DFT results

GFN1-xTB (tight binding) gives zinc-blende BP an average volume per atom of 12 Å3/atom. Experiment gives it a volume of 11.77 Å³/atom (diffraction).

DFT-PBEsol gives Al$_{8}$C$_{3}$Si$_{3}$ (space group Cm) an average volume per atom of 15 Å3/atom.

DFT (r2SCAN) gives BaSnZr$_{2}$O$_{6}$ (space group Pmm2) (+1% (001) biaxial strain) an average volume per atom of 15 Å3/atom.

SevenNet-0 (machine-learned potential) gives PbZnSeTe (space group R3m) an average volume per atom of 34 Å3/atom.